Calculations on skutterudite LaOs₄Sb₁₂ with vdW-DF-cx yield a net moment of 0.00 μB per atom.
As measured, Ru2Ge3 (P-4c2) has a volume of 14.76 Å³/atom (diffraction). Calculations on high-temperature Ru₂Ge₃ with r2SCAN meta-GGA yield a volume of 15.3 Å³ per atom.
As measured, BaB6 (Pm-3m) has a Young's modulus of 385 GPa (298 K). Calculations on cubic BaB₆ (barium boride) (space group Pm3̄m, cubic) with BEEF-vdW yield an isotropic shear modulus of 131 GPa, an isotropic Young's modulus of 302 GPa, an isotropic Poisson's ratio of 0.153, an elastic constant C11 of 382 GPa, an elastic constant C12 of 26.2 GPa and an elastic constant C13 of 26.2 GPa.
With RPBE, we obtain for monoclinic KZn₄(BO₃)₃ (space group P2/c, monoclinic) a computed band gap of 2.87 eV.
In the lab, HfB2 (P6/mmm) shows a formation enthalpy of -336.1 kJ/mol. Calculations on AlB2-type HfB2 (space group P6/mmm) with DFT (PBE) yield an energy of formation of -1.01 eV per atom.
In the lab, Pb2V2O5(SeO3)2 (triclinic) shows a band gap of 2.39 eV. With LC-ωPBE, we obtain for triclinic Pb₂V₂O₅(SeO₃)₂ (space group P1̄, triclinic) (geometry: r2SCAN) a computed band gap of 8.88 eV.
With HSE06 hybrid DFT, we obtain for MnV2O4 (space group Fd-3m) a computed least direct gap of 2.67 eV.
Experiment gives Mo5Si3 (I4/mcm) a = 9.643, c = 4.91 Å (D8m). Calculations on T1-pentamolybdenum trisilicide with HSE06 hybrid DFT yield a lattice constant a of 9.626 Å and a lattice constant c of 4.843 Å.
Experimentally, BiB3O6 (C2) has a bulk modulus of 38 GPa (high-pressure powder XRD). With r2SCAN+rVV10, Reuss's bound, as under hydrostatic pressure, we obtain for alpha-BIBO a bulk modulus of 30 GPa.
Calculations on calcite-type iron(II) carbonate with BLYP (remark: in its own antiferromagnetic order) yield a net moment of 0.00 μB per atom.
Measurements on LaP (Fm-3m) find a formation enthalpy of -72.2 kcal/mol (NaCl type). With B3LYP, we obtain for rock-salt LaP (space group Fm-3m) an energy of formation of -1.87 eV per atom.
As measured, YFeO3 (Pnma) has a volume of 11.19 Å³/atom (diffraction). With r2SCAN+U, we obtain for orthorhombic YFeO3 (space group Pnma) a volume of 11.3 Å³ per atom.
Experimentally, Cs3As (P63cm) has a volume of 46.77 Å³/atom (293 K, diffraction). Calculations on hexagonal Cs₃As (tricesium arsenide) (space group P6₃cm, hexagonal) with rev-vdW-DF2 yield a volume of 46.3 Å³ per atom.
Experimentally, CoF2 (P42/mnm) has a formation enthalpy of -692 kJ/mol, or -2.39 eV/atom (298 K, thermochemical tables). With HSEsol, we obtain for rutile-type cobalt difluoride an energy of formation of -2.47 eV per atom.
In experiments on RbI (Fm-3m), the volume is 49.47 Å³/atom (diffraction). With LAK, we obtain for rock-salt rubidium iodide (space group Fm3̄m, cubic) a volume of 49.6 Å³ per atom.
As measured, YSi2 (P6/mmm) has a volume of 17.53 Å³/atom (diffraction). Calculations on hexagonal YSi₂ (yttrium disilicide) (space group P6/mmm, hexagonal) with HSEsol yield a volume of 18.5 Å³ per atom.
Experiment gives LaSb (Fm-3m) a formation enthalpy of -261.1 kJ/mol, or -1.353 eV/atom (300 K, direct-reaction isoperibol calorimetry). With r2SCAN+rVV10, corrected for spin-orbit coupling, we obtain for rock-salt lanthanum monoantimonide an energy of formation of -1.52 eV per atom.
In the lab, YMg (Pm-3m) shows a = 3.8 Å (cubic, phase in as-cast multiphase Mg-Ca-Mn-Zr-Y alloy, XRD). With HSEsol, we obtain for CsCl-type YMg a lattice constant a of 3.784 Å.
In experiments on Mn3B4 (Immm), the formation enthalpy is -236.4 kJ/mol (orthorhombic, 298 K). With DFT-LDA, we obtain for Mn3B4 (space group Immm) an energy of formation of -0.40 eV per atom.
Measurements on Pb5Ge3O11 (P3) find a band gap of 3.2 eV (single crystal, approximate). With HSE06+D3, we obtain for trigonal Pb₅Ge₃O₁₁ (PGO) (space group P3, trigonal) a computed least direct gap of 3.49 eV.
Calculations on delafossite LaCuO₂ with HSE06 hybrid DFT yield an energy of formation of -2.43 eV per atom.
With DFT-LDA, we obtain for Th3P4-type La₃S₄ a net moment of 0.00 μB per atom.
Experiment gives Gd2CuO4 (I4/mmm) a volume of 12.75 Å³/atom (diffraction). Calculations on tetragonal Gd₂CuO₄ (gadolinium copper oxide) (space group I4/mmm, tetragonal) with PBE+D3 yield a volume of 12.7 Å³ per atom.
Calculations on spinel zinc gallium oxide (space group Fd3̄m, cubic) with HSE06+D3 yield an elastic constant C33 of 281 GPa, an elastic constant C44 of 122 GPa and an elastic constant C66 of 122 GPa.